Within DFT-PBEsol, wurtzite ZnTe (P = 2 GPa) (remark: without LO-TO splitting) is found to have a highest-frequency Γ mode without LO–TO splitting of 198 cm-1. In the lab, ZnTe (zinc blende, F-43m) at ambient pressure shows a highest zone-centre phonon of 177 cm⁻¹ (single crystal, 300 K, off-resonance Raman).
Within optB88-vdW, SiSn in Pm-3m is found to have a ΔHf of 0.63 eV per atom.
Within DFT (LDA), the tantalum cobalt nickel silicide Ta3Co2NiSi3 in #156 is found to have a density of states N(E) averaged over approximately EF ± 0.2 eV of 0.418 states/eV per atom.
Within revPBE, ordered Pd2Ge0.5Si0.5 in #187 (P = 1.5 GPa) is found to have a theoretical VBM–CBM gap of 0.00 eV.
A sheet of ZrTiP2Cl2 (+1% biaxial strain in its plane) was studied in DFT (LDA) (remark: doubtful), where its work function φ equals 5.82 eV.
Within GFN1-xTB (tight binding), ordered In0.2Al0.8P in #160 (-2% [0001] uniaxial strain) is found to have an elastic strain energy of 3.176 meV/atom and a tension-positive uniaxial stress of -2.266 GPa.
Within DFT-PBE, HfZr2SiO8 in #82 (+4.5% shear, axes [001] and [100]) is found to have a hole effective mass (harmonic mean over directions) of 2.353 m_e, an elastic strain energy of -0.284 meV/atom and a τ_shear of 0.043 GPa.
Within rev-vdW-DF2, hexagonal close-packed Os is found to have a density of states N(E) averaged over approximately EF ± 0.2 eV of 0.598 states/eV per atom and a Fermi velocity averaged over the Fermi surface of 7.889 10⁵ m/s.
Within DFT-PBE, Heusler FeCo2In in #225 (+2% strain along the [111] axis, no transverse cell relaxation) is found to have a net spin moment of 1.29 μB per atom.
ordered GaP0.75As0.25 in #121 was studied in DFT-PBEsol, where its ΔHf equals -0.38 eV per atom.
Within DFT-PBEsol, a 2D slab of Bi2Sb4Se3Te6 (ε_biax = +1% in plane) is found to have a theoretical smallest direct gap of 0.797 eV.
Within DFT-PBEsol, Al8P4Sb3As in #160 (-3% isotropic strain within the (0001) plane) is found to have a strain along the (0001) plane normal of 1.702 %.
Within DFT-PBE, the thulium zirconium vanadium germanide Tm2ZrV3Ge6 in #71 is found to have a V/N of 17.7 A^3/atom.
Within rigid-ion Morse (force field), α-LiAlO2 (+1% isotropic strain within the (0001) plane) is found to have a V/N of 8.1 A^3/atom. In experiments on unstrained LiAlO2 (P41212), the volume is 10.52 Å³/atom (diffraction).
Within DFT-PBE, intermetallic Ti5Cr2Pd21 in #164 is found to have a lattice parameter along the a axis of 5.551 Å and a c-axis length of 15.81 Å.
the cadmium vanadium oxide CdV2O6 in #12 was studied in DFT-PBE (remark: doubtful), where its hole effective mass (harmonic mean over directions) equals 3.863 m_e.